orthorhombic W6CoPtNi4 in Amm2, biaxial ε_∥ = -1.5%, (100) plane; OFR2; average DOS within approximately ±0.4 eV of the Fermi level 0.777 states/eV per atom; energy difference ΔE with respect to the unstrained lattice 12.17 meV atom⁻¹; half-trace of the in-plane stress tensor (compression negative) -9.774 GPa
trigonal W2VSnSe8 in P3m1; rev-vdW-DF2; average DOS within approximately ±0.4 eV of the Fermi level 0.543 states/eV per atom; spin polarization ratio near the Fermi energy 17.97 %; maximum site-projected spin moment 1.028 μB
trigonal Sc4Ni6SiGe in P-3m1, under uniaxial strain of -1.6% in the [11-20] direction; PBEsol; average DOS within approximately ±0.4 eV of the Fermi level 0.606 states/eV per atom; energy difference ΔE with respect to the unstrained lattice 2.705 meV atom⁻¹; axial stress under uniaxial loading (tensile positive) -4.064 GPa
Ti2W2CoPt3Si8 in C2/m; PBEsol; average DOS within approximately ±0.4 eV of the Fermi level 0.465 states/eV per atom
tetragonal Ni9AlSn2 in P4/mmm; N12; average DOS within approximately ±0.4 eV of the Fermi level 0.955 states/eV per atom
orthorhombic La4Bi3Te in Cmmm; rVV10; average DOS within approximately ±0.4 eV of the Fermi level 0.381 states/eV per atom
rhombohedral Zr2Ti2Ru3N7 in R3m, biaxial ε_∥ = -0.5%, (0001) plane; r²SCAN; average DOS within approximately ±0.4 eV of the Fermi level 0.303 states/eV per atom; energy difference ΔE with respect to the unstrained lattice 0.921 meV atom⁻¹; half-trace of the in-plane stress tensor (compression negative) -2.597 GPa
L10 PtFe in P4/mmm; LDA (remark: not the ground state); average DOS within approximately ±0.4 eV of the Fermi level 1.222 states/eV per atom; maximum site-projected spin moment 2.808 μB [experiment: ordered moment 2.8 μB (for Fe, by neutron diffraction, on a bulk sample)]
Fe2InGa3Se8 in C2, no spin; MS-PBEl; average DOS within approximately ±0.4 eV of the Fermi level 0.725 states/eV per atom
hexagonal Nb3SnTe6 in P6322; r²SCAN; average DOS within approximately ±0.4 eV of the Fermi level 0.469 states/eV per atom
monoclinic In4CuO7 in C2/m, at the lattice parameters of Y4CuO7; r2SCAN+rVV10; average DOS within approximately ±0.4 eV of the Fermi level 0.072 states/eV per atom
trigonal Sc4TiMnPt6 in P-3m1; r²SCAN; average DOS within approximately ±0.4 eV of the Fermi level 0.618 states/eV per atom; spin polarization ratio near the Fermi energy -8.06 %; maximum site-projected spin moment 3.849 μB